| Crystal | Space group | Case | Method | Remark | Computed band gap [eV] | measured |
|---|---|---|---|---|---|---|
| Ni₂SiGe | Pmc2₁ | (010)-oriented surface, film thickness 17.3 Å | GGA-PBE | - | 0.00 | - |
| AlGaN₂ | Pca2₁ | (100)-oriented surface, film thickness 13.7 Å | HSE06@PBE | - | 3.36 | - |
| BiIn₂SbTe₆ | Cm | - | PBE+D3(BJ) | - | 0.00 | - |
| zircon-type scandium arsenate | - | (110)-oriented surface, film thickness 9.7 Å | GGA-PBE | - | 3.17 | - |
| CdHgSTe | P3m1 | (11-20) surface, 4.4 Å film | PW91 | - | 1.97 | - |
| Tl2ZnI2Cl2 | P21 | - | SCAN | - | 3.73 | - |
| ZrSiN₂F₂ | - | (010) surface slab, thickness t ≈ 7 Å (ordered-cell indices), H substitution at the outermost F sites | HSE06@PBE | - | 3.96 | - |
| β-silicon nitride | - | - | r2SCAN+D4 | - | 5.01 | Si3N4 (amorphous): band gap = 5.0 eV (298 K) |
| BST50 | P4/mmm | - | HSE06 | - | 3.26 | Ba0.5Sr0.5TiO3 (alloy, Pm-3m): optical gap = 3.96 eV (film) |
| hcp cesium | - | - | r2SCAN+D3(BJ) | - | 0.00 | Cs (bcc, Im-3m): band gap = 0 eV (a metal, no gap) |
| zinc-blende SiGe | F-43m | (110) surface, 15.9 Å film, hydrogen-capped | PBE0@PBE | - | 2.17 | Si0.5Ge0.5 (alloy, amorphous): optical gap = 1.45 eV (film, hydrogenated a-Si,Ge:H, about 50 at.% Ge, glow discharge, Tauc plot) |
| marcasite-type osmium diantimonide | - | (100)-oriented surface, film thickness 6.0 Å | HSE06 | - | 0.00 | bulk OsSb2 (Pnnm): band gap = 0.2 eV |
| WCu₅ | P6₃22 | (10-10)-oriented surface, film thickness 11.6 Å | GGA-PBEsol | - | 0.00 | - |
| InGa₃As₃Sb | Cm | (010)-oriented surface, film thickness 10.4 Å | TPSS | - | 0.69 | - |
| PtZnSn₂ | P-3m1 | (10-10)-oriented surface, film thickness 15.2 Å | r²SCAN | - | 0.00 | - |
| ilmenite-type magnesium titanate | - | (0001)-oriented surface, film thickness 9.4 Å | r²SCAN | - | 2.85 | bulk MgTiO3 (geikielite, R-3): band gap = 3.7 eV |
| rock salt zirconium nitride | Fm-3m | (001)-oriented surface, film thickness 11.5 Å | WC | - | 0.00 | bulk ZrN (Fm-3m): band gap = 0 eV (a metal, no gap) |
| MgHg₃S₄ | P3m1 | - | PBE0 | - | 1.76 | - |
| GeSiN₂O | Cc | - | GGA-PBE | - | 3.66 | - |
| Cd₃SSeTe | Imm2 | (010)-oriented surface, film thickness 8.8 Å | HSE06@PBE | - | 1.85 | - |
| gallium phosphide | - | (110) surface slab, t ≈ 10 Å, outermost P atoms replaced with As | HSE06@PBE | - | 1.41 | - |
| Sc₂AlN₃ | C2/c | (010)-oriented surface, film thickness 13.9 Å | GGA-PBEsol | - | 0.38 | - |
| Sr₄HfTiNb₂O₁₂ | I4/mmm | - | r²SCAN | - | 0.00 | - |
| CaMgF₄ | Cmmm | - | HSE06@PBE | - | 8.87 | - |
| PbBr2 | Cmce | - | LDA | doubtful: a label or description may not fit the structure that was computed | 2.23 | PbBr2 (Pnma): band gap = 4.1 eV (8 K, two-photon excitation spectroscopy) |
| rock salt ytterbium telluride | - | (001)-oriented surface, film thickness 9.3 Å | HSE03 | 4f levels left out | 2.18 | bulk YbTe (Fm-3m): band gap = 1.7 eV (lower end of a quoted experimental range) |
| Os₂P₂NCl | Pc | - | HSE06 | - | 0.93 | - |
| V₂SbTeS | P2₁/m | (010)-oriented surface, film thickness 9.9 Å | GGA-PBEsol | - | 0.00 | - |
| trigonal tellurium | - | (0001)-oriented surface, film thickness 4.0 Å | HSE06+D3(BJ) | - | 0.00 | bulk Te (P3121): band gap = 0.33 eV (298 K) |
| TiSiC₂ | R3m | (11-20)-oriented surface, film thickness 6.3 Å | HSE06 | - | 1.58 | - |
| K₃TeF | R-3m | - | PBE0 | - | 4.15 | - |
| potassium hexafluorobromate | R-3 | (11-20)-oriented surface, film thickness 7.6 Å | LDA | - | 3.85 | - |